Calculations on Mo₂Se₃Te in P3m1, No. 156 with HSE06@PBE yield a calculated widest gap near the Fermi level of 1.046 eV and a calculated gap between filled and empty levels of 1.046 eV. As measured, Mo2Se3Te (alloy, P63/mmc) has an optical gap of 1.42 eV (1 layer, photoluminescence peak). Calculations on Al₅B₂P₇ in Cm, No. 8 with RPBE yield a calculated widest gap near the Fermi level of 1.006 eV and a calculated gap between filled and empty levels of 1.006 eV. With DFT-PBE, we obtain for an indium substitutional on tin (In_{Sn}) in a sheet of SnZnS₂ (25% In-doped) (remark: doubtful: the moment doesn't fit the electron count, so bands are partly filled on this k-mesh) a calculated widest gap near the Fermi level of 0.993 eV and a calculated gap between filled and empty levels of 0.000 eV. Calculations on Cd₈SSe₄Te₃ in P3m1, No. 156 with HSEsol yield a calculated widest gap near the Fermi level of 0.684 eV and a calculated gap between filled and empty levels of 0.684 eV. Calculations on a fluorine substitutional on oxygen (F_{O}) in ThO₂ in I4/mmm, No. 139 (doped at 1 in 16, biaxially strained by -2% in the (001) plane) with HSE06+D3(BJ) yield a calculated widest gap near the Fermi level of 5.503 eV, a calculated gap between filled and empty levels of 0.000 eV, a net spin moment of the cell of 1 μB and a largest spin moment on one atom of 0.030 μB. In experiments on undoped ThO2 (fluorite (cubic), Fm-3m), the band gap is 5.4 eV (single crystal, spectroscopic ellipsometry). With DFT (r2SCAN), we obtain for GeSi₅N₈ in I4̄, No. 82 a calculated widest gap near the Fermi level of 4.369 eV and a calculated gap between filled and empty levels of 4.369 eV. With HSE06+D3(BJ), we obtain for a germanium substitutional on aluminum (Ge_{Al}) (site 1 of 5) in InAl₅N₆ in P3m1, No. 156 (6.67% Ge-doped) (remark: doubtful: the moment doesn't fit the electron count, so bands are partly filled on this k-mesh) a calculated widest gap near the Fermi level of 1.109 eV, a calculated gap between filled and empty levels of 0.000 eV, a net spin moment of the cell of 0.556 μB and a largest spin moment on one atom of 0.044 μB. With DFT-PBE, we obtain for a carbon substitutional on oxygen (C_{O}) in rutile HfO₂ (1 out of 16) a calculated widest gap near the Fermi level of 1.317 eV and a calculated gap between filled and empty levels of 0.000 eV. In the lab, undoped HfO2 (monoclinic, P21/c) shows a band gap of 5.7 eV. Calculations on Ni substituting for Ti (site 1 of 2) in BaSr2Ti3O9 in P-3m1 (11.1% Ni) with DFT (LDA) yield a calculated widest gap near the Fermi level of 0.983 eV and a calculated gap between filled and empty levels of 0.983 eV. With DFT (LDA), we obtain for In3GaP4 in P1 a calculated widest gap near the Fermi level of 0.416 eV and a calculated gap between filled and empty levels of 0.416 eV. In experiments on In0.75Ga0.25P (P63mc), the band gap is 1.6 eV (nanostructure, 10 K, photoluminescence assigned to band-to-band emission). With DFT (LDA), we obtain for Al2S3 in R-3c a calculated widest gap near the Fermi level of 2.311 eV and a calculated gap between filled and empty levels of 2.311 eV. In experiments on Al2S3 (P61), the band gap is 4.1 eV. With DFT-PBEsol, we obtain for a sheet of Ti2N2ClBr a calculated widest gap near the Fermi level of 0.546 eV and a calculated gap between filled and empty levels of 0.546 eV. Calculations on Ga₃Al₂P₄As in Imm2, No. 44 with hybrid DFT (HSE06) yield a calculated widest gap near the Fermi level of 2.086 eV and a calculated gap between filled and empty levels of 2.086 eV. With DFT (LDA), we obtain for alpha-Si₃N₄ in P31c, No. 159 a calculated widest gap near the Fermi level of 4.463 eV and a calculated gap between filled and empty levels of 4.463 eV. When Si3N4 (P31c) is measured, the optical gap is 5.6 eV (powder, diffuse reflectance edge). With PBE0@PBE, we obtain for Al4CO4 in Cmc21 a calculated widest gap near the Fermi level of 5.830 eV and a calculated gap between filled and empty levels of 5.830 eV. With DFT (r2SCAN), we obtain for a neutral tungsten interstitial (Wᵢ) in tetragonal WO₃ in P4/nmm, No. 129 (cell size N_atoms = 32) (remark: doubtful: the moment doesn't fit the electron count, so bands are partly filled on this k-mesh) a calculated widest gap near the Fermi level of 1.222 eV and a calculated gap between filled and empty levels of 0.000 eV. Experimentally, undoped WO3 (P21/c) has a band gap of 2.7 eV. With HSE06@PBE, we obtain for a neutral vacant oxygen site (Va_{O}) in rutile SnO₂ (cell size N_atoms = 24) a calculated widest gap near the Fermi level of 1.549 eV and a calculated gap between filled and empty levels of 1.549 eV. Experimentally, undoped SnO2 (rutile, P42/mnm) has a band gap of 3.6 eV (direct, low temperature). With MS2, we obtain for a neutral As vacancy in InGa3P3As in P3m1 (32-atom cell) a calculated widest gap near the Fermi level of 0.267 eV and a calculated gap between filled and empty levels of 0.000 eV. With SCAN, we obtain for an ultrathin sheet of HfZrS₄ a calculated widest gap near the Fermi level of 1.557 eV and a calculated gap between filled and empty levels of 1.557 eV. Calculations on a neutral zinc interstitial (Znᵢ) in MgZnSn₂O₆ in R3, No. 146 (cell size N_atoms = 40) with hybrid DFT (HSE06) yield a calculated widest gap near the Fermi level of 2.410 eV and a calculated gap between filled and empty levels of 1.239 eV. With hybrid DFT (HSE06), we obtain for a neutral vacant nitrogen site (Va_{N}) (next to 2 In and 2 Sc) in InSc₂AlN₄ in P4̄m2, No. 115 (cell size N_atoms = 32) (remark: doubtful: the k-mesh, or the interpolation on it, may be too coarse) a calculated widest gap near the Fermi level of 1.399 eV, a net spin moment of the cell of 0.000 μB and a largest spin moment on one atom of 0.000 μB. With DFT-PBE, we obtain for Sr substituting for Na in NaCrO2 in C2/m (1 in 8) (remark: doubtful: the moment doesn't fit the electron count, so bands are partly filled on this k-mesh) a calculated widest gap near the Fermi level of 1.426 eV and a calculated gap between filled and empty levels of 0.000 eV. Calculations on a neutral Bi vacancy in hexagonal Na3Bi in P63/mmc (24-atom cell) with DFT (LDA) yield a calculated widest gap near the Fermi level of 0.401 eV and a calculated gap between filled and empty levels of 0.000 eV. Experiment gives Na3Bi (bilayer (two triple layers), (001) oriented, P63/mmc) a band gap of 0.41 eV (few layers, film, 2 layers, 5 K, scanning tunnelling spectroscopy). With DFT-PBEsol, we obtain for alpha-quartz GeO2 in P3221 a calculated widest gap near the Fermi level of 3.376 eV and a calculated gap between filled and empty levels of 3.376 eV. As measured, it has a band gap of 6.6 eV (hexagonal, quartz type). Calculations on an antimony substitutional on selenium (Sb_{Se}) in AgTlSe in Pnma, No. 62 (1 out of 8) with DFT-PBE yield a calculated widest gap near the Fermi level of 0.348 eV and a calculated gap between filled and empty levels of 0.000 eV. With PBE0, we obtain for Sb substituting for Te in MgZn3S3Te in P3m1 (1 in 4) (remark: doubtful) a calculated widest gap near the Fermi level of 0.551 eV, a net spin moment of the cell of 0.000 μB and a largest spin moment on one atom of 0.000 μB. Calculations on a neutral selenium antisite on the sulfur site (Se_{S}) in CdZnSSe in P3m1, No. 156 (cell size N_atoms = 36) with PBE+D3(BJ) yield a calculated widest gap near the Fermi level of 0.598 eV and a calculated gap between filled and empty levels of 0.598 eV. As measured, Cd0.5Zn0.5S0.5Se0.5 (wurtzite, P63mc) has a band gap of 2.45 eV (film, 300 K, optical transmission). Calculations on a neutral vacant gallium site (Va_{Ga}) in a sheet of GaSe (cell size N_atoms = 36) with PBEsol+D3 yield a calculated widest gap near the Fermi level of 1.132 eV and a calculated gap between filled and empty levels of 0.000 eV. Calculations on β-Y2Si2O7 in C2/m with HSE06@PBE yield a calculated widest gap near the Fermi level of 6.692 eV and a calculated gap between filled and empty levels of 6.692 eV. Calculations on a cadmium substitutional on gallium (Cd_{Ga}) in In₂GaP₃ in I4̄m2, No. 119 (-1% biaxial strain in the (001) plane (indexed on the ordered cell), 1 in 5) with DFT-PBE yield a calculated widest gap near the Fermi level of 0.960 eV and a calculated gap between filled and empty levels of 0.000 eV. Calculations on ZrSiC₂ in P6₃mc, No. 186 with hybrid DFT (HSE06) yield a calculated widest gap near the Fermi level of 1.249 eV and a calculated gap between filled and empty levels of 1.249 eV. Calculations on N substituting for O (1-fold site) in CdSeO3 in Pnma (8.33% N) with DFT-PBEsol yield a calculated widest gap near the Fermi level of 2.235 eV and a calculated gap between filled and empty levels of 0.467 eV.